Computed values

TiWRh2 (P4/mmm, no. 123) / MS2 / average volume per atom: 14 Å³/atom
Sb2O3 (P-3m1) / PET-MAD-S 1.6 (machine-learned potential) / average volume per atom: 14 Å³/atom [lab value: Sb2O3 (Fd-3m): volume 17.10 Å³/atom (diffraction)]
Eu2Pt2NiC6 (Cmmm) / PBE+U / average volume per atom: 12 Å³/atom
W2SeO9 (P4/mmm, no. 123), at 1.5 GPa / GGA-PBE / average volume per atom: 14 Å³/atom
HfSnS4 (Cmmm, no. 65) / GGA-PBE / average volume per atom: 23 Å³/atom
LuScAl2O6 (P4/mmm, no. 123), at 2.5 GPa / MACE-MPA-0 (machine-learned potential) / average volume per atom: 10 Å³/atom
Pb4Cd4S7Se (Cm, no. 8), uniaxial strain ∥ [001]: +2.4% / PET-MAD-S 1.6 (machine-learned potential) / average volume per atom: 29 Å³/atom
TaWCN (P-6) / PET-OMat-S (machine-learned potential) / average volume per atom: 11 Å³/atom
MnNbSi2 (P2_1, no. 4), uniaxial strain ∥ [010]: -0.8% / MACE-MPA-0 (machine-learned potential) / average volume per atom: 14 Å³/atom
Ga2PAs (Cmm2, no. 35), uniaxial strain ∥ [100]: -2% / GFN1-xTB (tight binding) / average volume per atom: 23 Å³/atom
Co2NCl (P-4m2, no. 115) / PET-MAD-S 1.6 (machine-learned potential) / average volume per atom: 12 Å³/atom
Sr2HfTiO6 (P4/mmm, no. 123), uniaxial strain ∥ [100]: -1% / GGA-PBEsol / average volume per atom: 13 Å³/atom
TiMoS4 (Pm, no. 6) / optB88-vdW / average volume per atom: 19 Å³/atom
AlGaB2N4 (Amm2, no. 38), uniaxial strain ∥ [001]: -1% / MACE-MPA-0 (machine-learned potential) / average volume per atom: 8 Å³/atom
FePtNi2 (Pmma, no. 51) / GGA-PBEsol / average volume per atom: 12 Å³/atom
YHfCoNi (Pmc2_1, no. 26), uniaxial strain ∥ [100]: +1.6% / GGA-PBEsol / average volume per atom: 17 Å³/atom
cubic SrF2 (Fm-3m, no. 225) / PBE+D3(BJ)+SOC / average volume per atom: 16 Å³/atom [lab value: volume 15.54 Å³/atom (diffraction)]
EuPtAlGa2 (Imm2, no. 44) / MACE-MPA-0 (machine-learned potential) / average volume per atom: 20 Å³/atom
VPt2Si3 (Pmc21) / LDA / average volume per atom: 14 Å³/atom
Cd3SnS4 (Cmmm) / GGA-PBEsol / average volume per atom: 21 Å³/atom
SiGe3O8 (Immm, no. 71), biaxially strained by -3% in the (001) plane / PBE+D3(BJ) / average volume per atom: 9 Å³/atom
half-Heusler NiZnSb, uniaxial strain ∥ [111]: +0.5% / PET-MAD-S 1.6 (machine-learned potential) / average volume per atom: 17 Å³/atom
In2O3 (C2/m, no. 12) / r²SCAN / average volume per atom: 13 Å³/atom [lab value: In2O3 (R-3c): volume 12.61 Å³/atom (diffraction)]
tetragonal BaTiO3, biaxially strained by -2% in the (110) plane / GGA-PBEsol / average volume per atom: 12 Å³/atom [lab value: unstrained BaTiO3 (P4mm): volume 12.85 Å³/atom (diffraction)]